Calculated properties

| compound | space group | system | theory | remark | result | experimental value |
|---|---|---|---|---|---|---|
| Ta4NbWCN5 | Pm | - | TPSS | - | near-Fermi-level density of states (DOS, window half-width ≈ 0.4 eV) 0.144 states/eV per atom | - |
| Al2Cu | C2/m | under biaxial strain of +1% in the (001) plane | EAM (force field) | - | strain energy 2.895 meV atom⁻¹; average of the two in-plane principal stresses (tension taken as positive) 3.364 GPa | - |
| RuO2 | P42/mnm | +2.4% biaxial strain in the (001) plane, other dimensions held | GFN1-xTB (tight binding) | - | strain energy 14.45 meV atom⁻¹; average of the two in-plane principal stresses (tension taken as positive) 8.090 GPa | - |
| Cu3GeO4 | Cm | constrained to the Sn3GeO4 lattice | rVV10 | - | near-Fermi-level density of states (DOS, window half-width ≈ 0.2 eV) 0.773 states/eV per atom; spin polarization around the Fermi energy 2.53 %; largest local magnetic moment (spin contribution) 0.090 μ_B | - |
| RbScO2 | P63/mmc | under biaxial strain of -4.5% in the (0001) plane | PET-MAD-S 1.6 (machine-learned potential) | - | strain energy 55.19 meV atom⁻¹; average of the two in-plane principal stresses (tension taken as positive) -14.58 GPa | - |
| In2SeS | - | atomically thin sheet | GGA-PBE | - | calculated smallest valence-to-conduction band gap at the same k-point 1.728 eV | - |
| HgSiN2 | P-6m2 | - | PBE+D3(BJ) | - | calculated bandgap energy 0.00 eV | - |
| rock-salt InAs | - | - | PET-MAD-S 1.6 (machine-learned potential) | - | cell volume per atom 23.0 Å³/atom | InAs (F-43m): volume = 27.79 Å³/atom (diffraction) |
| cubic TaC | - | under biaxial strain of +1.5% in the (110) plane | LDA | - | near-Fermi-level density of states (DOS, window half-width ≈ 0.2 eV) 0.320 states/eV per atom; mean Fermi speed 9.289 10⁵ m/s | - |
| Sr3TiMoO7 | I4mm | +1.6% uniaxial deformation along [100] | PET-OMat-S (machine-learned potential) | - | strain energy 1.596 meV atom⁻¹; uniaxial stress σ (positive in tension) 2.153 GPa | - |
| Bi4PO4I | C2/m | -2% biaxial strain in the (010) plane | GGA-PBEsol | doubtful: the gap is so narrow that the bands may be crossed or inverted | calculated smallest valence-to-conduction band gap at the same k-point 0.083 eV | - |
| PbZrO2Br2 | P4mm | - | PBE+D3(BJ) | without LO-TO splitting | highest-frequency Γ mode without LO–TO splitting 506 cm⁻¹ | - |
| In2Ga2SSe3 | - | atomically thin sheet, +1.5% equibiaxial in-plane strain | RPBE | doubtful | ionization potential (IP) 5.55 eV | - |
| RhIrO4 | Cmmm | - | PET-OMAD-S (machine-learned potential) | - | cell volume per atom 10.4 Å³/atom | - |
| Co2GeSi | P21 | +0.75% uniaxial deformation along [100] | r²SCAN | - | maximum first-shell Ge–neighbour separation r_max 2.820 Å; average lateral strain -0.225 % | - |
| CuRh2O4 | Fd-3m | +0.75% uniaxial deformation along [110] | GGA-PBEsol | - | net magnetization 0.11 μ_B/atom | - |